First-principles data

Calculations on Li3CuB3O7 (space group P-1) with DFT-r2SCAN yield a magnetic moment of 0.00 μB per atom. Calculations on Cs₂RbTaPo₄ (space group I-42m) with r²SCAN+rVV10 yield a magnitude of the Rb quadrupole coupling constant of 16.5 MHz, a position of the highest-frequency peak in the rubidium NQR spectrum of 8.25 MHz, a Vzz at the Ta nucleus of 0.53 ×10²¹ V/m², an EFG asymmetry (Ta) of 0.00, a magnitude of the Ta quadrupole coupling constant of 40.3 MHz and a position of the highest-frequency peak in the tantalum NQR spectrum of 8.63 MHz. Calculations on Fr₂SbI₅ (space group I4mm) with r²SCAN+rVV10 yield a nearest-neighbour Sb–I distance of 2.74 Å and a nearest-neighbour Fr–I distance of 4.05 Å. Calculations on C20H22Cl2CuN2O2 (space group P-1) with DFT-HSE06 yield a calculated electronic band gap of 2.96 eV. Calculations on Ca₄BiS₂ (space group Cmcm) with r²SCAN+rVV10 yield a maximum sphere-projected spin moment of 0.07 Bohr magnetons. With DFT-r2SCAN, we obtain for ordered Mg₀.₇₅Zn₀.₂₅O (space group Cmmm) a bulk modulus K of 173 GPa. With r²SCAN+rVV10, we obtain for Sr₂Au₃ZnSb₄ (space group P-4m2) a real part ε1 of the complex permittivity for 633 nm light of 7.6 and an imaginary dielectric function ε2(633 nm) of 18. Calculations on MnNbVO₆ (space group P2₁/m) with r²SCAN+U yield a c-axis hole mass mh,c of 10 m0 and an effective mass of holes in the b direction of 16 m0. With DFT-r2SCAN, we obtain for La₃Pd₄Zn₂ (space group C2/m) a N(EF) of 0.58 per eV per atom. Calculations on SrIn(PO₄)₂ (space group C2/m) with DFT-r2SCAN yield a Vzz at the Sr nucleus of -8.94 ×10²¹ V/m², an EFG asymmetry (Sr) of 0.45, a magnitude of the Sr quadrupole coupling constant of 65.9 MHz, a position of the highest-frequency peak in the strontium NQR spectrum of 10.8 MHz, a Vzz at the In nucleus of -4.13 ×10²¹ V/m² and an EFG asymmetry (In) of 0.98. With DFT-r2SCAN, we obtain for AmSiBO₅ (space group P3₁) a VB1–VB2 splitting in the spin channel of the VBM of 0.00 eV and an energy separation between the spin-up and spin-down valence-band maxima of 1.70 eV. Calculations on ZrTi₂InB (space group P4/mmm) with DFT-r2SCAN yield an avg. Bader vol. (Zr) of 15.5 Å³, an avg. Bader vol. (Ti) of 12.3 Å³, an avg. Bader vol. (In) of 30.9 Å³ and an avg. Bader vol. (B) of 16.9 Å³. Calculations on Ag₂TeI₈ (space group C2/m) with r²SCAN+rVV10 yield an Ag 4d PDOS per atom integrated over occupied states of 9.9, an occupied Ag 4d band centre relative to the VBM of -3.16 eV, a Te 5s PDOS per atom integrated over occupied states of 2.0, an occupied Te 5s band centre relative to the VBM of -11.75 eV, a Te 5p PDOS per atom integrated over occupied states of 3.2 and an I 5p PDOS per atom integrated over occupied states of 5.2. With DFT-r2SCAN, we obtain for CaPd5Au2 (space group I4/mmm) a volume per atom of 16.4 Å^3/atom. With DFT-r2SCAN, we obtain for Ca₈Au₂In (space group C2/m) a calculated band gap in the presence of spin-orbit coupling of 0.00 eV. With r²SCAN shifted to the HSE06 gap, we obtain for SrLaAlO₄ (space group I4mm) a n(0) of 1.94, an electronic part of the relative permittivity (εel) of 3.77, an index of refraction at 589 nm of 1.97, an optical anisotropy Δn in the long-wavelength limit of 0.027, a birefringence value (Δn) at λ = 589 nm of 0.028 and a νd of 46. Experiment gives SrLaAlO4 (alloy, I4/mmm) a refractive index of 1.996 (along c, ellipsometry at 488 nm). Experiment gives SrLaAlO4 (tetragonal, I4/mmm) an electronic permittivity of 4.2 (along a, infrared reflectance). With DFT-r2SCAN, we obtain for Rb₆Te₂O₉ (space group C2/c) a single-crystal elastic constant C46 of 2.2 GPa. With DFT-r2SCAN, we obtain for SrCu2SiS4 (space group I222) a Cu 3d PDOS per atom integrated over occupied states of 9.8, an occupied Cu 3d band centre relative to the VBM of -2.40 eV, a Si 3p PDOS per atom integrated over occupied states of 2.2, a S 3p PDOS per atom integrated over occupied states of 4.9 and an occupied S 3p band centre relative to the VBM of -4.45 eV. With r²SCAN+U, we obtain for AlCrW₂O₈ (space group P2/c) a VB1–VB2 splitting in the spin channel of the VBM of 0.01 eV. Calculations on WNiSi (space group Pnma) with DFT-r2SCAN yield an interband imaginary permittivity ε″ at 3 eV of 14 and an interband imaginary permittivity ε″ at 5 eV of 13. Calculations on α-NaAlO2 (space group R-3m) with DFT-r2SCAN yield a bulk modulus K of 150 GPa. With r²SCAN+rVV10, we obtain for RbHgNpTe₃ (space group Cmcm) an E_form of -1.03 eV per atom. With DFT-r2SCAN, we obtain for Li₂InAsS₄ (space group Imma) an energy offset between the first and second valence bands of 0.09 eV. With DFT-r2SCAN, we obtain for CaScInGa (space group P4mm) a calculated electronic band gap of 0.00 eV. With DFT-r2SCAN, we obtain for YSc₃ (space group P6₃/mmc) an E_form of 0.02 eV per atom. With DFT-r2SCAN, we obtain for Zn₂Al₂S₅ (space group P2₁) an avg. Bader vol. (Zn) of 13.1 Å³, an avg. Bader vol. (Al) of 5.2 Å³ and an avg. Bader vol. (S) of 30.1 Å³. With r²SCAN+rVV10, we obtain for CaPdBi₂ (space group P4/nmm) a N(EF) with SOC of 0.45 per eV per atom. With r²SCAN+rVV10, we obtain for Y6CuBi2 (space group P-62m) an Y 4d PDOS per atom integrated over occupied states of 2.1, a centre of gravity of the occupied Y 4d states with respect to the Fermi energy of -1.70 eV, a Cu 3d PDOS per atom integrated over occupied states of 9.6, a centre of gravity of the occupied Cu 3d states with respect to the Fermi energy of -3.20 eV, a Bi 6s PDOS per atom integrated over occupied states of 1.6 and a centre of gravity of the occupied Bi 6s states with respect to the Fermi energy of -11.51 eV. Calculations on Y2NiTe (space group R3m) with r²SCAN+rVV10 yield a volume per atom of 25.5 Å^3/atom. With r²SCAN+rVV10, we obtain for Tl₆ReCl₁₂ (space group R-3) a magnetic moment of 0.05 μB per atom. Calculations on Nb₆RhZn (space group I4/mmm) with DFT-r2SCAN yield an interband imaginary permittivity ε″ at 3 eV of 17 and an interband imaginary permittivity ε″ at 5 eV of 13. Calculations on Mg4Ir2AlSi (space group P-6m2) with DFT-r2SCAN yield a bulk modulus K of 108 GPa.